FeSc2S4 (Fd-3m) by DFT (PBE) -> largest atomic moment 3.14 μB, magnetisation 0.00 T, size of the spin polarisation at Fermi level 0.0 %, lead of parallel spins over the best other order -7 meV per magnetic atom
Li2CdSiS4 (Pmn21) by HSEsol -> volume 20.2 Å³ per atom
NaVF6 (R-3) by DFT (r2SCAN) -> formation energy -2.99 eV per atom
rhombohedral NiTcSb2O6 (R3) by DFT (r2SCAN) -> density 5.17 g/cm³, cohesive energy 4.71 eV/atom
Ba2BiNbO6 (Fm-3m) by hybrid DFT (HSE06) -> calculated band gap 3.24 eV; vs lab value: Ba2BiNbO6 (double perovskite, R-3): band gap = 2.8 eV (film, 300 K, UV-vis-NIR absorption)
orthorhombic Ca2Rh4GeSb (Pmn21) by DFT (r2SCAN) -> formation energy -0.61 eV per atom
MgBeF4 (I41/amd) by hybrid DFT (HSE06) -> calculated band gap 10.35 eV
tetragonal NaCa2N6 (I4/mmm) by r2SCAN+rVV10 -> magnetic moment 0.00 μB per atom
perite (PbBiO2Cl) by DFT (PBE) -> density 7.81 g/cm³, energy above competing phases -55 meV/atom, cohesive energy 3.90 eV/atom; vs lab value: density = 8.16 g/cm³ (perite)
Tl2AgGaF6 (Fm-3m) by hybrid DFT (HSE06) -> volume 16.6 Å³ per atom
trigonal CuTa2S4 (P3m1) by r2SCAN+rVV10 -> formation energy -1.07 eV per atom
NaZnAs (F-43m) by r2SCAN+rVV10 -> formation energy -0.38 eV per atom
hexagonal U3NbSb5 (P63/mcm) by r2SCAN+rVV10 -> formation energy -0.58 eV per atom
hexagonal BaNbS3 (P63/mmc) by DFT (r2SCAN) -> volume 23.8 Å³ per atom
trigonal NaAsTeO6 (P312) by r2SCAN+rVV10 -> volume 12.1 Å³ per atom
tetragonal strontium digermanide (SrGe2) (I41/amd) by DFT (r2SCAN) -> density 5.07 g/cm³, energy above competing phases 39 meV/atom, cohesive energy 3.72 eV/atom, states at Fermi level 0.36 per eV per atom
monoclinic Na3Nb3O6(BO3)2 (Cc) by DD-r2SCANH with spin-orbit coupling -> excess of the least direct gap over the band gap by DD-r2SCANH 0.02 eV
rhombohedral CeYb4O5 (R-3m) by r2SCAN+U -> calculated band gap 0.00 eV
rhombohedral KMnVO4 (R-3) by r2SCAN+U -> lesser of the donor's d share of the valence edge and the acceptor's d share of the conduction edge 51 %
tetragonal VClF2 (I41/amd) by DFT (r2SCAN) -> formation energy -2.73 eV per atom
monoclinic Tl2SbCl5 (C2) by HSEsol -> magnetic moment 0.00 μB per atom
Cs4CrP2Cl (I4/m) by r2SCAN+rVV10 -> density 4.22 g/cm³, cohesive energy 2.76 eV/atom, states at Fermi level 0.266 per eV per atom
ZrOsP (P-62m), no spin by DFT (PBE) -> bulk modulus 230 GPa
orthorhombic SrFe2O4 (Cmcm) by DFT (r2SCAN) -> volume 11.4 Å³ per atom; vs lab value: SrFe2O4 (P21/c): volume = 14.32 Å³/atom (diffraction)